cubic Bi3 Sb1 Y4 in #221 by optB88-vdW → cell volume per atom 31 Å³/atom
cubic B1 In3 P4 in #215 by GGA-PBE → computed minimum vertical band gap 0.831 eV
Ge13Sn3 in Cm by GGA-PBEsol → cell volume per atom 25 Å³/atom
TiSiO4 in C2 by MACE-MPA-0 (machine-learned potential) → G_Hill 20.27 GPa, aggregate Young's modulus Y (VRH) 47.87 GPa, VRH Poisson's ratio 0.181, longitudinal acoustic velocity (polycrystalline average) 4.974 km/s, isotropic aggregate VS 3.105 km/s, Debye temperature ΘD from the average sound velocity 385.6 K
PdNi3Ge2Si2 in Pm, +0.75% biaxial strain in the (010) plane by GGA-PBE → longest Pd bond length in the first coordination shell 2.940 Å, out-of-plane strain ε⊥ for the (010) orientation -1.076 %
Sr2ZrTiO6 in Amm2, started as Amm2 by AM05+U (remark: doubtful) → orientationally averaged effective hole mass (harmonic average) 1.443 mₑ
cubic O6 Pb2 Sn1 Ti1 in #225, at 3 gigapascals by MACE-MPA-0 (machine-learned potential) → G_Hill 24.44 GPa, aggregate Young's modulus Y (VRH) 70.08 GPa, elastic constant C11 290.2 GPa, elastic constant C12 118.4 GPa, elastic constant C44 6.65 GPa
tetragonal Al1 Ga3 in #139, at 8 gigapascals by LDA → density of electronic states g(E) within roughly 0.2 eV on either side of the Fermi level 0.377 states/eV per atom, average Fermi velocity 15.08 10⁵ m/s
β-cristobalite SiO2 in #122, biaxially strained by +1% in the (001) plane, cell otherwise fixed by GGA-PBE → average distance from each atom to its closest neighbor 1.626 Å, min. Si–1NN distance 1.626 Å, longest Si bond length in the first coordination shell 1.626 Å
cubic F3 Ni1 Rb1 in #221 by GGA-PBEsol → maximum site-projected spin moment 1.518 μ_B
orthorhombic Hf1 Nb3 O4 S4 in #65 by MACE-MPA-0 (machine-learned potential) → lowest zone-center optical phonon frequency (negative if imaginary) -148.3 cm^-1
hexagonal As2 Bi1 Cl2 Nb1 in #187 by PBE+D3(BJ) → density ρ 6.709 g/cm3, average distance from each atom to its closest neighbor 2.848 Å, a-axis lattice constant 3.160 Å, c-axis length 14.96 Å, average of the 6 shortest interatomic distances from the Nb site 2.537 Å
Y2TaNbO8 in C2, +2% biaxial strain in the (001) plane, other dimensions held by GGA-PBE (remark: doubtful) → electron effective mass 3.09 mₑ
InGaP2 in Aem2 by PET-OMAD-S+D3(BJ) (machine-learned potential) → enthalpy of formation -0.3 eV/atom
orthorhombic O2 Ta1 in #61 by MACE-MPA-0 (machine-learned potential) → cell volume per atom 11 Å³/atom [lab value: O2 Ta1 (I41/a): volume = 11.31 Å³/atom (diffraction)]
tetragonal Ge1 Pt2 Si2 in #139 by r²SCAN (remark: doubtful: it includes the strain energy of another functional's geometry) → enthalpy of formation -0.2 eV/atom
tetragonal Ge1 O4 Zr1 in #119 by GGA-PBE (remark: without LO-TO splitting) → top zone-centre optical mode 686 cm^-1 [lab value: Ge1 O4 Zr1 (I41/a): highest zone-centre phonon = 802 cm⁻¹ (powder, Raman spectroscopy)]
orthorhombic C1 N1 Ti2 in #25, +2.4% biaxial strain parallel to (100) by GFN1-xTB (tight binding) → cell volume per atom 11 Å³/atom
ZnSe in P4/nmm, -1.5% biaxial strain in the (001) plane by PET-MAD-S 1.6+D3(BJ) (machine-learned potential) → lowest zone-center optical phonon frequency (negative if imaginary) 92.69 cm^-1
Ge2SbGaTe5 in P3m1, -0.75% biaxial strain in the (0001) plane by rev-vdW-DF2 → density of electronic states g(E) within roughly 0.2 eV on either side of the Fermi level 0.318 states/eV per atom, E(ε) − E(0) 0.747 meV/atom, average in-plane stress (tensile positive) -0.522 GPa
hexagonal Sb1 Se4 V1 in #194 by PBE+D3(BJ) → enthalpy of formation -0.3 eV/atom
hcp Au by GGA-PBEsol (remark: without LO-TO splitting) → top zone-centre optical mode 149 cm^-1
rhombohedral Co3 Ge1 Ir1 Si3 in #146 by GGA-PBEsol (remark: doubtful) → elastic constant C44 99.00 GPa, VRH Poisson's ratio 0.315, longitudinal acoustic velocity (polycrystalline average) 6.248 km/s, isotropic aggregate VS 3.248 km/s, Debye temperature ΘD from the average sound velocity 477.8 K
hexagonal Ba3 Bi1 Na3 P2 in #174 by GGA-PBEsol → a-axis lattice constant 8.119 Å, c-axis length 4.774 Å, density ρ 4.581 g/cm3, average distance from each atom to its closest neighbor 3.156 Å, min. P–1NN distance 3.061 Å, longest P bond length in the first coordination shell 3.349 Å